According to DFT-PBEsol, cubic gadolinium sesquioxide has a spin moment per Gd atom of 6.78 Bohr magnetons.

At the HSE06+D3 level, GdPdBi (F4̄3m, no. 216) shows a bulk modulus K of 98 GPa.

In experiments on Sr4V2O4(Se2O5)(SeO3)4 (Fdd2), the band gap is 2.66 eV (powder, UV-vis diffuse reflectance). According to HSE06+D3, Sr₄V₂O₄(Se₂O₅)(SeO₃)₄ (Fdd2, no. 43) has a calculated Eg (direct) of 4.20 eV.

At the LC-ωPBE level, diamond-cubic germanium (on the r2SCAN structure) shows a calculated bandgap energy of 4.74 eV.

At the G0W0 from r2SCAN level, Cs₂In₂(Te₄O₁₀)(TeO₃)₂ (P1̄, no. 2) (on the r2SCAN structure) shows a calculated bandgap energy of 5.23 eV.

As measured, TiCo (Pm-3m) has a shear modulus of 54 GPa, a Young's modulus of 143 GPa, a C11 of 203 GPa (rectangular parallelepiped resonance) and a C12 of 129 GPa (rectangular parallelepiped resonance). According to LAK, B2 TiCo (Pm-3m) has a shear modulus of a randomly oriented polycrystal of 92.9 GPa, a Young's modulus (isotropic average) of 228 GPa, an isotropic transverse contraction ratio of 0.229, a C11 of 259 GPa, a C12 of 81.6 GPa and a C13 of 81.6 GPa.

Experimentally, Li2CO3 (C2/c) has a volume of 9.74 Å³/atom (diffraction). At the PBE+D3 level, zabuyelite (dilithium carbonate) (C2/c, no. 15) shows an atomic volume of 9.6 Å3/atom.

As measured, BaTiO3 (P4mm) has a = 3.992 Å (perovskite). According to vdW-DF-cx, tetragonal perovskite barium metatitanate has a lattice parameter along the a axis of 3.966 angstrom and a c lattice constant of 4.043 angstrom.

At the revTPSS level, rock-salt ytterbium(II) selenide shows a shear modulus of a randomly oriented polycrystal of 44.1 GPa, a Young's modulus (isotropic average) of 106 GPa, an isotropic transverse contraction ratio of 0.203, a C11 of 162 GPa, a C12 of 8.3 GPa and a C13 of 8.3 GPa.

According to revPBE, B2 TiFe has a bulk modulus K of 185 GPa.

Experimentally, Pb2VO2(SeO3)2Cl (P21) has a volume of 15.75 Å³/atom (293 K, diffraction). At the PBE+U level, Pb₂VO₂(SeO₃)₂Cl (P2₁, no. 4) shows an atomic volume of 16.8 Å3/atom.

Experimentally, SrTa2O6 (Pnma) has a = 11.013, b = 7.632, c = 5.621 Å (diffraction, on the paper's own axes). At the revPBE+D3 level, α-strontium metatantalate shows a lattice parameter along the a axis of 11.072 angstrom, a b lattice parameter of 7.658 angstrom and a c lattice constant of 5.633 angstrom.